tetragonal Fe₂CrCSn in P4/mmm, #123 (+3% axial strain in the [001] direction) was studied in PET-OMat-S (machine-learned potential), where its lowest zone-center optical phonon frequency (negative if imaginary) equals 92.77 1/cm. Within MACE-MPA-0 (machine-learned potential), BaZnGe in P63/mmc (+0.8% biaxial strain in the (0001) plane) is found to have a ΔE vs. the undeformed cell of 1.014 meV per atom and an average in-plane stress (tensile positive) of 0.702 GPa. Within PBEsol, cubic CaCo₃B in Pm-3m, #221 is found to have a bulk elastic modulus of 155 GPa. Within HSE06, monoclinic Cs₄AuCuAs₂ in C2/m, #12 is found to have a calculated min. direct gap of 1.691 eV. Within r²SCAN, cubic Sc₆Al₂BO in Fm-3m, #225 is found to have an atomic volume of 18.2 Å³/atom. tetragonal Ru₃Al₂Si in P4/mmm, #123 (keeping the Co₃Al₂Si lattice) was studied in r²SCAN, where its lowest zone-center optical phonon frequency (negative if imaginary) equals 155.3 1/cm. orthorhombic WHfO₄ in Imm2, #44 (keeping the WTiO₄ lattice) was studied in PBEsol, where its DOS near E_F (about ±0.2 eV) equals 0.248 states/eV per atom. Within HSE06+BSE, trigonal NaInS₂ in P-3m1, #164 is found to have a binding energy of the lowest zero-momentum exciton of 0.307 eV and an index of refraction n at a wavelength of 589 nm accounting for electron-hole attraction of 2.647. orthorhombic ordered TiTa₀.₅Nb₁.₅ in Cmmm, #65 (keeping the Ti₂TaMo₃ lattice) was studied in vdW-DF-C09, where its DOS near E_F (about ±0.2 eV) equals 1.583 states/eV per atom. trigonal Sr₂OsO₆ in P-3, #147 was studied in PBEsol (remark: doubtful: two programs disagree under PBEsol), where its ⟨ε_∞⟩ equals 7.314 and its static refractive index n(0) averaged over directions equals 2.704. Within MACE-MPA-0 (machine-learned potential), orthorhombic CaZr₂SeO₈ in Cmmm, #65 is found to have a ΔE_f of -2.44 eV atom⁻¹. tetragonal TiAu₄ in I4/mmm, #139 was studied in optB86b-vdW (remark: doubtful: it includes the strain energy of another functional's geometry), where its ΔE_f equals -0.09 eV atom⁻¹. Within LDA, orthorhombic Ca₃MgO₄ in Cmmm, #65 (remark: doubtful: it includes the strain energy of another functional's geometry) is found to have a ΔE_f of -3.26 eV atom⁻¹. cubic Mn₂FeGe in F-43m, #216 was studied in HSE06 (remark: doubtful), where its atomic volume equals 15.1 Å³/atom. orthorhombic Al₂B₄N₃P₃ in C222, #21 was studied in vdW-DF2 (remark: doubtful: it includes the strain energy of another functional's geometry), where its ΔE_f equals -0.47 eV atom⁻¹. Ti4SbN2S in P-6m2 was studied in HSE12s, where its calculated bandgap equals 0.00 eV. tetragonal Cu₂AlBSe₄ in I-4, #82 was studied in PET-MAD-S 1.6 (machine-learned potential), where its shear modulus (VRH average) equals 36.71 GPa, its Young's modulus (Voigt–Reuss–Hill average) equals 94.62 GPa, its stiffness matrix element C11 equals 105.8 GPa, its stiffness matrix element C12 equals 58.39 GPa, its stiffness matrix element C13 equals 59.57 GPa and its stiffness matrix element C33 equals 105.7 GPa. tetragonal Sr₂PtH₄ in I4/mmm, #139 (-2% (001) biaxial strain) was studied in SevenNet-l3i5 (machine-learned potential), where its ΔE vs. the undeformed cell equals 3.380 meV per atom and its average in-plane stress (tensile positive) equals -1.861 GPa. monoclinic Si₃CO₈ in C2, #5 was studied in r²SCAN (remark: doubtful), where its orientationally averaged effective hole mass (harmonic average) equals 5.423 m₀. hexagonal KO in P6₃/mmc, #194 was studied in HSE06, where its calculated bandgap equals 4.24 eV. Within PET-OMat-S (machine-learned potential), trigonal Rh₂In₃ in P-3m1, #164 is found to have a bulk elastic modulus of 107 GPa. orthorhombic InVO₄ was studied in PET-MAD-S 1.6 (machine-learned potential), where its Tr(κ_L)/3 at room temperature equals 12.02 W/mK and its lattice thermal conductivity (κ_xx + κ_yy + κ_zz)/3 at room temperature with one isotope per element equals 12.04 W/mK. Within PBEsol, tetragonal Al₂PtPd in P4/mmm, #123 is found to have a ΔE_f of -0.93 eV atom⁻¹. Within HSE06, rhombohedral KLaS₂ in R-3m, #166 (-1.5% axial strain in the [1-100] direction) is found to have an atomic volume of 29.0 Å³/atom. Experiment gives unstrained KLaS2 (R-3m) a volume of 28.79 Å³/atom (300 K, diffraction).